MACE-MPA-0 (machine-learned potential) run on YScTi2O6 in P21/c finished: volume per atom = 12.0 Å³ per atom
DFT (LDA) run on CsCl-type MnHg in #221 finished: volume per atom = 16.0 Å³ per atom; vs observed: volume = 18.21 Å³/atom (diffraction)
DFT-PBEsol run on TlLaMoO5 in #129, under 3 GPa finished: volume per atom = 15.9 Å³ per atom
MACE-MPA-0 (machine-learned potential) run on antiperovskite Ti3InC finished: volume per atom = 15.1 Å³ per atom
CHGNet 0.3.0 (machine-learned potential) run on rosiaite-type calcium metaantimonate, under biaxial strain of +1.6% in the (10-10) plane finished: volume per atom = 14.1 Å³ per atom; vs observed: unstrained CaSb2O6 (P-31m): volume = 13.27 Å³/atom (294 K, diffraction)
DFT (LDA) run on AlBSb2 in #164 finished: volume per atom = 21.9 Å³ per atom
DFT-r2SCAN run on WPt in #123 finished: volume per atom = 15.3 Å³ per atom
DFT-PBE run on Pd3Co3GeSi2 in #174, NM calculation finished: volume per atom = 13.0 Å³ per atom
rVV10 run on CuF2 in Pbca, -1% uniaxial strain along [100] finished: volume per atom = 11.4 Å³ per atom; vs observed: unstrained CuF2 (P21/c): volume = 11.57 Å³/atom (diffraction)
SevenNet-0 (machine-learned potential) run on ordered Cs0.5Li0.5AuCl3 in #119, under 1.5 GPa finished: volume per atom = 28.3 Å³ per atom
DFT-PBE run on WGeNi in I4mm finished: volume per atom = 14.1 Å³ per atom
PBE+D3(BJ) run on wurtzite cadmium oxide in #186 finished: volume per atom = 16.4 Å³ per atom; vs observed: CdO (Fm-3m): volume = 12.94 Å³/atom (diffraction)
DFT-r2SCAN run on ordered Hg0.5Zn0.5Se in #156, under biaxial strain of +2% in the (0001) plane finished: volume per atom = 26.7 Å³ per atom
GFN1-xTB (tight binding) run on Ga7P4As3 in #8 finished: volume per atom = 23.1 Å³ per atom
DFT-PBEsol run on MoCr2Si6 in #21, under biaxial strain of -0.5% in the (010) plane finished: volume per atom = 12.2 Å³ per atom
DFT-PBE run on Pt2NiCu3 in #164 finished: volume per atom = 13.3 Å³ per atom
DFT-PBE run on hcp lanthanum finished: volume per atom = 39.5 Å³ per atom; vs observed: La (Fm-3m): volume = 37.13 Å³/atom (diffraction)
DFT (LDA) run on cubic SrF2 in Fm-3m, -2.25% biaxial strain in the (001) plane finished: volume per atom = 14.7 Å³ per atom; vs observed: unstrained SrF2 (Fm-3m): volume = 16.26 Å³/atom (diffraction)
DFT-PBE run on Mg2NbGeO6 in #146 finished: volume per atom = 11.1 Å³ per atom
DFT-PBEsol run on MgZn2O3 in P3m1 finished: volume per atom = 11.9 Å³ per atom
PET-OMAD-S (machine-learned potential) run on GaB2N2As in #156 finished: volume per atom = 10.3 Å³ per atom
DFT-PBEsol run on Mg3SnSe2Te2 in #47, ε_[001] = +2.25%, uniaxial finished: volume per atom = 25.0 Å³ per atom
DFT-PBEsol run on SrTiO3 in Imma, -1.5% uniaxial strain along [100] finished: volume per atom = 11.7 Å³ per atom; vs observed: unstrained SrTiO3 (Pm-3m): volume = 11.85 Å³/atom (diffraction)
PET-OMAD-S (machine-learned potential) run on Ga3AsSb2 in #44 finished: volume per atom = 26.4 Å³ per atom